- HSbS₂ (space group No. 12), +0.8% biaxial strain in the (010) plane: PBEsol+D3(BJ) energy relative to the unstrained cell 0.496 meV/atom, mean in-plane stress, positive in tension 0.508 GPa
- SnSi₃C₂Ge₂ (space group No. 25): SOGGA density of states within about 0.2 eV of the Fermi level 0.286 states/eV per atom
- Zr₂AgSi (space group No. 123): PBEsol density of states within about 0.2 eV of the Fermi level 0.732 states/eV per atom, mean Fermi velocity 3.948 10⁵ m/s, elastic constant C11 173.1 GPa, elastic constant C12 96.58 GPa, elastic constant C13 94.26 GPa, elastic constant C33 201.6 GPa
- PoO₂ (space group No. 225), +1% biaxial strain in the (001) plane: WC computed band gap 1.43 eV
- HfTiTaSn (space group No. 99): r²SCAN energy of formation -0.24 eV/atom
- MoP (space group No. 187): r²SCAN volume 14.4 Å³/atom; vs measured: volume 14.35 Å³/atom (diffraction)
- Ti₂InB₂ (space group No. 65): r²SCAN lattice constant a 3.058 Å, lattice constant b 12.61 Å, lattice constant c 3.273 Å, density 6.111 g/cm³, mean distance to the nearest neighbour 2.155 Å
- ScAgCuCd (space group No. 216): PBEsol volume 17.0 Å³/atom
- K₂NaRhI₄Br₂ (space group No. 12): r²SCAN+D3(BJ) volume 35.3 Å³/atom
- SrMg4Ge3 (space group P4/mmm): PBEsol bulk modulus 52 GPa
- Pt₂B (space group No. 58): PET-OMAD-S (machine-learned potential) energy of formation -0.23 eV/atom
- RbKS₅ (space group No. 8), at 4.5 GPa: PBEsol computed smallest direct gap 1.035 eV
- ZrTa₂C (space group No. 65): HSE06 (remark: doubtful: it includes the strain energy of another functional's geometry) energy of formation -0.53 eV/atom
- Sc₂Zr₃N₄ (space group No. 164): r²SCAN energy of formation -1.87 eV/atom
- Sc4As3Se (space group Cmmm), on the lattice of Sc4Sb3Se: r²SCAN lowest optical phonon at the zone centre (negative if imaginary) 99.84 cm⁻¹
- InGe (space group No. 123): TPSS volume 22.4 Å³/atom
- LaAgSSe (space group No. 166): PBEsol computed band gap 1.58 eV
- KAu₃S₂ (space group No. 164): HSE06 energy of formation -0.50 eV/atom
- delafossite LaCuO2 (space group R-3m), -1.2% biaxial strain in the (0001) plane: PBEsol+U volume 17.3 Å³/atom; vs measured: unstrained LaCuO2 (R-3m): volume 18.10 Å³/atom (diffraction)
- MgAgP (space group P4/nmm): HSE06 computed band gap 0.19 eV
- Na₂LaO₆I (space group No. 148): r²SCAN lattice constant a 5.829 Å, lattice constant c 14.10 Å, density 4.896 g/cm³, mean distance to the nearest neighbour 2.032 Å, shortest distance from La to its first shell of neighbours 2.389 Å, longest distance from La to its first shell of neighbours 2.389 Å
- InAl₃Sb₄ (space group No. 215), at 1 GPa: LDA computed band gap 0.94 eV
- Pb6S5Se (space group C2/m): PET-MAD-S 1.6 (machine-learned potential) (remark: without LO-TO splitting) top optical phonon 223 cm-1
- HfNi2Si2 (space group I4/mmm): PET-OMat-S (machine-learned potential) (remark: without LO-TO splitting) top optical phonon 504 cm-1
- IrAlS (space group No. 31): HSE06 computed smallest direct gap 1.602 eV
- Ni₂Bi (space group No. 227): PBEsol energy of formation 0.20 eV/atom
- Co₃Ga₂Ge₂ (space group No. 71): PET-OMat-S (machine-learned potential) lowest optical phonon at the zone centre (negative if imaginary) 93.47 cm⁻¹
- Sn₄Si₃C (space group No. 156), +2.25% biaxial strain in the (0001) plane: r²SCAN volume 25.3 Å³/atom
- Al6As5Sb (space group P3m1), -3% biaxial strain in the (0001) plane: vdW-DF3-opt2 (remark: doubtful: the gap is so narrow that the bands may be crossed or inverted) computed smallest direct gap 0.684 eV
- TaPd₂ (space group No. 139): PBEsol volume 15.5 Å³/atom; vs measured: TaPd2 (Immm): volume 15.36 Å³/atom (diffraction)
- Sc₃Zn₂Ga (space group No. 164), -1.6% biaxial strain in the (0001) plane: HSE06 volume 18.3 Å³/atom
- hcp Pt: LDA computed band gap 0.00 eV; vs measured: Pt (Fm-3m): band gap 0 eV (a metal, no gap)